Calculated properties

hybrid DFT (HSE06) run on Ga2Sb4N3As3 [#25] finished: formation energy from the elements = 0.50 eV atom⁻¹
DFT (r2SCAN) run on NbIr [#123], under biaxial strain of +0.8% in the (110) plane finished: volume per atom = 15.9 Å^3/atom [lab value: unstrained NbIr (P4/mmm): volume 15.68 Å³/atom (diffraction)]